DFT results

1. GaLuO₃ (R3c, #161): MACE-MPA-0+D3(BJ) (machine-learned potential) (remark: without LO-TO splitting) highest optical phonon frequency at Γ 636 cm⁻¹
2. HfTiO4 (P-421m): PET-OMAD-S (machine-learned potential) volume per atom 11 Å³ per atom
3. h-BN (P63/mmc), at 2 GPa: GFN1-xTB (tight binding) average electron effective mass 0.57 m_e
4. ZnO (F-43m): rSCAN volume per atom 12 Å³ per atom [lab value: ZnO (P63mc): volume = 11.90 Å³/atom (293 K, diffraction)]
5. TiZrO₄ (I-4m2, #119): DFT-r2SCAN computed band-gap energy 2.6 eV [lab value: TiZrO4 (alloy, Pbcn): band gap = 3.65 eV (diffuse reflectance at room temperature)]
6. SiC (Cm, #8): DFT-PBE density of states N(E) averaged over approximately E_F ± 0.2 eV 0.165 states/eV per atom
7. GeSiO₄ (Imm2, #44): HSE06@PBE computed E_g^dir 6.167 eV
8. Ga₈Te₂Se₅S, freestanding sheet: LAK computed E_g^dir 2.367 eV
9. Ti₄PtNi₃Si₄ (Pm, #6), biaxially strained by -1.2% in the (001) plane: DFT-r2SCAN cell parameter a 6.115 Å, cell parameter along the b axis 3.632 Å, lattice constant c 7.136 Å, crystal density 7.072 g/cm³, ⟨d_NN⟩ 2.393 Å, minimum first-shell coordination distance d_min of Si 2.254 Å
10. CdZnSc4O8 (F-43m): optB88-vdW (remark: doubtful) orientationally averaged effective hole mass (harmonic average) 0.958 m_e
11. Na₂Cd₃Te₄ (P-43m, #215): PBE+D3(BJ) elastic tensor component C44 0.82 GPa
12. InAl₂ (P-3m1, #164): DFT-PBE enthalpy of formation 0.2 eV atom⁻¹
13. hcp Pd (P63/mmc), -2% biaxial strain in the (10-10) plane: PET-OMAD-S (machine-learned potential) (remark: without LO-TO splitting) highest optical phonon frequency at Γ 238 cm⁻¹
14. CoPt₃Si₄ (Pm, #6): AM05 density of states N(E) averaged over approximately E_F ± 0.2 eV 0.276 states/eV per atom
15. Cd₂SnGeO₆ (R3, #146): DFT-PBEsol cell parameter a 5.405 Å, lattice constant c 13.45 Å, crystal density 7.500 g/cm³, ⟨d_NN⟩ 1.986 Å
16. TaNbO₅ (I4mm, #107): DFT-PBE volume per atom 19 Å³ per atom
17. In3GaSe2S2 (P3m1), -3.6% biaxial strain in the (0001) plane, other dimensions held: PET-OMat-S+D3(BJ) (machine-learned potential) ΔE vs. the undeformed cell 22.74 meV per atom, average in-plane stress (tensile positive) -4.126 GPa
18. AgFeC2O6 (R-3): PET-OMat-S (machine-learned potential) (remark: not the ground state; without LO-TO splitting) highest optical phonon frequency at Γ 1354 cm⁻¹
19. Ge₅C₃ (Pmm2, #25): LAK computed band-gap energy 0.0 eV
20. Lu₆ZnPbC₂ (P4/mmm, #123): PET-MAD-S 1.6 (machine-learned potential) elastic tensor component C44 60.58 GPa
21. ScAlN₂ (P4/mmm, #123): PET-OMAD-S (machine-learned potential) enthalpy of formation -1.6 eV atom⁻¹
22. Cu₂GaAlO₄ (P-3m1, #164), -1% [11-20] uniaxial strain: DFT-PBEsol volume per atom 10 Å³ per atom
23. Pb₂FeCoO₆ (Fm-3m, #225): DFT-r2SCAN density of states N(E) averaged over approximately E_F ± 0.2 eV 0.485 states/eV per atom, spin polarization around the Fermi energy -30.96 %, largest local spin magnetic moment μ_spin 3.036 μ_B
24. GeSc₂Te₄, freestanding sheet, uniaxial strain of +2.4% parallel to the shortest primitive vector: WC (remark: doubtful) average electron effective mass 0.36 m_e